BiSbAs₂O₈ (Pm, No. 6) by rVV10 => a-axis length 4.823 Å, length of lattice vector b 7.245 Å, cell parameter along the c axis 5.210 Å, D_calc 5.584 g/cm3, mean NN distance 1.792 Å, cell angle beta (conventional cell) 96.26 degrees
hexagonal close-packed zinc, pressurized to 6 GPa by DFT (PBEsol) => a-axis length 2.575 Å, cell parameter along the c axis 4.658 Å, D_calc 8.119 g/cm3, mean NN distance 2.575 Å, shortest Zn–neighbor distance in the first coordination shell 2.575 Å, longest Zn bond length in the first coordination shell 2.763 Å; vs experimental value: Zn (P63/mmc) at ambient pressure: a = 2.665, c = 4.947 Å (293 K); Zn (hcp, P63/mmc) at ambient pressure: density 7100 kg/m³ (293 K)
Eu₅Ge₂Bi₂ (Cmce, No. 64) by PBE+U => a-axis length 16.69 Å, length of lattice vector b 8.596 Å, cell parameter along the c axis 8.418 Å
YReRu₂Si₂ (Cmmm, No. 65), uniaxial strain ∥ [100]: +1% by DFT (PBE) => a-axis length 5.635 Å, length of lattice vector b 9.314 Å, cell parameter along the c axis 3.771 Å, D_calc 8.951 g/cm3, mean NN distance 2.562 Å, shortest Re–neighbor distance in the first coordination shell 2.478 Å
Sr₂RuNbO₆ (P4/mmm, No. 123), uniaxial strain ∥ [110]: -1% by DFT (PBE) => a-axis length 4.023 Å, cell parameter along the c axis 7.983 Å, D_calc 5.980 g/cm3, mean NN distance 2.135 Å, shortest Sr–neighbor distance in the first coordination shell 2.708 Å, longest Sr bond length in the first coordination shell 2.965 Å
ScAl5N6 (R3), +1% biaxial strain in the (11-20) plane by DFT-LDA => a-axis length 5.533 Å, cell parameter along the c axis 14.93 Å, D_calc 3.351 g/cm3, mean NN distance 1.899 Å, shortest N–neighbor distance in the first coordination shell 1.862 Å, longest N bond length in the first coordination shell 2.070 Å
W₃AlC₂ (P6₃/mmc, No. 194), uniaxial strain ∥ [0001]: -0.8% by DFT (PBEsol) => a-axis length 3.043 Å, cell parameter along the c axis 18.39 Å, D_calc 13.57 g/cm3, mean NN distance 2.226 Å, shortest Al–neighbor distance in the first coordination shell 2.791 Å, longest Al bond length in the first coordination shell 3.043 Å
MnFePt₂ (P4/mmm, No. 123) by DFT (PBEsol) => a-axis length 3.841 Å, cell parameter along the c axis 3.679 Å, D_calc 15.33 g/cm3, mean NN distance 2.659 Å
ordered Hf₀.₅Zr₀.₅TiMoN₃ (Pm, No. 6), (001) plane strained biaxially by +2% by r2SCAN meta-GGA => a-axis length 5.526 Å, length of lattice vector b 3.129 Å, cell parameter along the c axis 7.516 Å, D_calc 8.196 g/cm3, mean NN distance 2.122 Å, shortest Zr–neighbor distance in the first coordination shell 2.179 Å
CaZn₂P₂ (P3̄m1, No. 164), (0001) plane strained biaxially by -1% by DFT (PBEsol) => a-axis length 3.947 Å, cell parameter along the c axis 6.771 Å, D_calc 4.232 g/cm3, mean NN distance 2.489 Å, shortest Ca–neighbor distance in the first coordination shell 2.886 Å, longest Ca bond length in the first coordination shell 2.886 Å; vs experimental value: unstrained CaZn2P2 (P-3m1): a = 4.038, c = 6.836 Å (diffraction)
ordered Co₂Hf₀.₅Zr₀.₅Si₂ (C2/m, No. 12) by DFT (PBE) => a-axis length 10.33 Å, length of lattice vector b 3.736 Å, cell parameter along the c axis 7.469 Å, D_calc 7.632 g/cm3, mean NN distance 2.367 Å, cell angle beta (conventional cell) 111.2 degrees
BaPbZr₂O₆ (Pmm2, No. 25), (001) plane strained biaxially by +3% by r2SCAN meta-GGA => a-axis length 4.314 Å, length of lattice vector b 8.621 Å, cell parameter along the c axis 4.143 Å, D_calc 6.713 g/cm3, mean NN distance 2.221 Å, shortest Ba–neighbor distance in the first coordination shell 2.945 Å
LaCoO₃ (lanthanum cobalt oxide) (Imma, No. 74), FM spin arrangement by DFT (PBE) => a-axis length 5.408 Å, length of lattice vector b 7.713 Å, cell parameter along the c axis 5.501 Å, D_calc 7.117 g/cm3, mean NN distance 2.044 Å; vs experimental value: LaCoO3 (R-3c): density 7280 kg/m³ (298 K, from lattice constants)
TiWN (P3m1, No. 156), uniaxial strain ∥ [0001]: +3% by DFT (PBE) => a-axis length 2.979 Å, cell parameter along the c axis 4.848 Å, D_calc 10.95 g/cm3, mean NN distance 2.105 Å, shortest Ti–neighbor distance in the first coordination shell 2.086 Å, longest Ti bond length in the first coordination shell 2.086 Å
TaMoCN (P3m1, No. 156) by DFT (PBEsol) => a-axis length 2.907 Å, cell parameter along the c axis 5.750 Å, D_calc 11.95 g/cm3, mean NN distance 2.186 Å
Fe₃Si (triiron silicide) (Fm3̄m, No. 225) by DFT (PBE) => a-axis length 5.601 Å, D_calc 7.394 g/cm3, mean NN distance 2.425 Å; vs experimental value: a = 5.65 Å (cubic AlFe3-type, powder, 300 K, X-ray diffraction), density 7.182 g/cm³ (D0_3, X-ray)
Ba2PbSnF8 (P4mm) by PBE+D3(BJ) => a-axis length 4.473 Å, cell parameter along the c axis 10.67 Å, D_calc 5.852 g/cm3, mean NN distance 2.365 Å
La₂NiO₄ (Fmmm, No. 69), (110) plane strained biaxially by -2.4% by DFT (PBEsol) => a-axis length 5.565 Å, length of lattice vector b 5.282 Å, cell parameter along the c axis 12.12 Å, D_calc 7.470 g/cm3, mean NN distance 2.083 Å, shortest Ni–neighbor distance in the first coordination shell 1.918 Å; vs experimental value: unstrained La2NiO4 (Fmmm): density 7.02 g/cm³ (powder, 298 K, from literature cell parameters, X-ray density)
Li₂TiWO₆ (R3, No. 146), uniaxial strain ∥ [0001]: -1.5% by DFT (PBE) => a-axis length 5.129 Å, cell parameter along the c axis 13.51 Å, D_calc 5.529 g/cm3, mean NN distance 1.892 Å, shortest Li–neighbor distance in the first coordination shell 2.052 Å, longest Li bond length in the first coordination shell 2.276 Å
PbRuO₃ (Pm3̄m, No. 221), pressurized to 7.5 GPa by DFT (PBE) => a-axis length 3.928 Å, D_calc 9.759 g/cm3, mean NN distance 2.127 Å, shortest Ru–neighbor distance in the first coordination shell 1.964 Å, longest Ru bond length in the first coordination shell 1.964 Å, volume change -4.133 %
Ti₂Sn₃O₁₀ (Cmm2, No. 35) by DFT (PBE) => a-axis length 6.716 Å, length of lattice vector b 6.725 Å, cell parameter along the c axis 15.69 Å, D_calc 5.734 g/cm3, mean NN distance 2.001 Å
TaNb2N3 (Cm), +1.5% biaxial strain in the (001) plane by DFT (PBE) => a-axis length 7.835 Å, length of lattice vector b 3.002 Å, cell parameter along the c axis 5.836 Å, D_calc 10.13 g/cm3, mean NN distance 2.220 Å, shortest N–neighbor distance in the first coordination shell 2.206 Å
ordered CsGeCl₁.₅Br₁.₅ (Cm, No. 8), pressurized to 2 GPa by DFT (PBEsol) => a-axis length 7.436 Å, length of lattice vector b 7.427 Å, cell parameter along the c axis 10.54 Å, D_calc 4.321 g/cm3, mean NN distance 2.744 Å, shortest Br–neighbor distance in the first coordination shell 2.602 Å
YScN₂ (C2/m, No. 12), (001) plane strained biaxially by +3% by DFT (PBEsol) => a-axis length 11.28 Å, length of lattice vector b 3.404 Å, cell parameter along the c axis 5.670 Å, D_calc 5.026 g/cm3, mean NN distance 2.271 Å, shortest N–neighbor distance in the first coordination shell 2.227 Å